Calculated properties

With HSE06@PBE, we obtain for a (112̄0) slab of trigonal Al₂AsSb (P3m1) (10.4 Å film) a theoretical smallest direct gap of 1.865 eV.

Calculations on the (100) surface of SiGeO4 (P21) (4.4 Å film) with HSEsol yield a theoretical smallest direct gap of 6.248 eV.

With HSE06@PBE, we obtain for a 2D form of claudetite (As₂O₃) (P2₁/c) (1 layer) a theoretical smallest direct gap of 5.567 eV. Measurements on bulk As2O3 (monoclinic, P21/c) find a band gap of 4.0 eV.

With HSEsol, we obtain for TiO2(B) (C2/m) a theoretical smallest direct gap of 4.460 eV. As measured, TiO2 (anatase, I41/amd) has a smallest direct gap of 3.98 eV (experiment quoted from earlier work).